Ga4TeSe3 (P3m1), -0.75% uniaxial strain along [1-100] by PET-OMAD-S+D3(BJ) (machine-learned potential) -> V/N 24.0 Å^3/atom
HfSrO$_3$ (R3m), under an applied pressure of 10 GPa by PET-OMAD-S (machine-learned potential) -> V/N 13.0 Å^3/atom
W$_4$ZrC$_5$ (P$\bar{6}$m2) by GGA-PBEsol -> V/N 10.8 Å^3/atom
Si5C3 (Cm) by GFN1-xTB (tight binding) -> V/N 13.7 Å^3/atom
Fe$_9$ErSi$_4$ (I4/mcm) by GGA-PBE -> V/N 12.2 Å^3/atom
SnPbOH$_2$ (Pmmn) by GGA-PBEsol -> V/N 15.7 Å^3/atom
frankdicksonite (BaF$_2$) by GGA-PBEsol -> V/N 19.6 Å^3/atom; vs measured: volume 19.86 Å³/atom (diffraction)
Si$_2$CGe (R3m) by GGA-PBEsol -> V/N 15.7 Å^3/atom
CdHgS2 (P3m1), P3m1 order with 33% unlike pairs by PET-MAD-S 1.6+D3(BJ) (machine-learned potential) -> V/N 25.4 Å^3/atom
TiO$_2$(B) (C2/m), (001)-plane biaxial strain: -3% by Buckingham (force field) -> V/N 11.4 Å^3/atom; vs measured: unstrained TiO2 (P42/mnm): volume 10.39 Å³/atom (diffraction)
zinc-blende InP (F$\bar{4}$3m), (001)-plane biaxial strain: -0.5% by GGA-PBE -> V/N 26.4 Å^3/atom; vs measured: unstrained InP (F-43m): volume 25.03 Å³/atom (diffraction)
Sr2RuNbO6 (P4/mmm), -0.8% biaxial strain in the (110) plane by GGA-PBE -> V/N 12.8 Å^3/atom
TiSnMg$_2$O$_6$ (Pmm2) by revPBE -> V/N 14.3 Å^3/atom
GaAlN2 (P3m1) by GGA-PBEsol -> V/N 10.9 Å^3/atom
AlP$_2$N$_3$ (C2/m) by rev-vdW-DF2 -> V/N 12.2 Å^3/atom
YTlTe$_2$ (I4/mcm) by r²SCAN -> V/N 36.1 Å^3/atom